Computed values

Sr16Ge15SiO48 (Fm-3m) by r²SCANh → atomic volume 10.8 A^3/atom
ordered In0.75Al0.25Sb (P-43m) by r²SCAN+rVV10 → atomic volume 33.2 A^3/atom
BiSnPt (P2/m) by r2SCAN meta-GGA → atomic volume 25.2 A^3/atom
Be26HgSe27 (F-43m) by r2SCAN meta-GGA → atomic volume 17.6 A^3/atom
ordered ZnSe0.8S0.2 (R3m) by r2SCAN meta-GGA → atomic volume 22.1 A^3/atom
IrSb2 (P21/c) by r2SCAN meta-GGA → atomic volume 22.4 A^3/atom
RbPO2NH (R-3) by r2SCAN meta-GGA → atomic volume 14.3 A^3/atom
SnMg56Si7N48 (F222) by r2SCAN meta-GGA → atomic volume 11.5 A^3/atom
Ir7NiN16 (P1) by HSEsol → atomic volume 8.7 A^3/atom
Co6MgGe6 (P6/mmm) by r2SCAN meta-GGA → atomic volume 12.8 A^3/atom; vs measured: volume = 13.27 Å³/atom (diffraction)
Th3La5N8 (R-3m) by r2SCAN meta-GGA → atomic volume 18.1 A^3/atom
Ir3Si2 (Pnma) by r2SCAN meta-GGA → atomic volume 14.7 A^3/atom
Sc5Sb2 (C2/c) by r²SCAN+rVV10 → atomic volume 23.9 A^3/atom
Tl3LiO2 (C2/m) by vdW-DF-cx → atomic volume 19.4 A^3/atom
Sn2Ba3S7 (P21/c) by r²SCAN+rVV10 → atomic volume 28.8 A^3/atom; vs measured: volume = 28.70 Å³/atom (diffraction)
NiSr2Ge3 (Fmmm) by DFT (PBEsol) → atomic volume 23.0 A^3/atom
Ga2FeHf6 (P-62m) by DFT (PBEsol) → atomic volume 18.6 A^3/atom
Hf2GaGe (P21/m) by r2SCAN meta-GGA → atomic volume 18.2 A^3/atom
RhZrLa (I4/mmm) by r²SCAN+rVV10 → atomic volume 24.2 A^3/atom
PtSbTe (Pbca) by r²SCAN+rVV10 → atomic volume 24.2 A^3/atom
tetragonal TaYBa2O6 by r2SCAN meta-GGA → atomic volume 15.1 A^3/atom
NbCu2NaS4 (Pc), NSP calculation by r2SCAN meta-GGA → atomic volume 23.6 A^3/atom; vs measured: NbCu2NaS4 (Ama2): volume = 23.40 Å³/atom (150 K, diffraction)
U6Ni3Cu3Sb8 (C2) by r2SCAN meta-GGA → atomic volume 21.9 A^3/atom
SiAs (P63/mmc) by r2SCAN meta-GGA → atomic volume 23.9 A^3/atom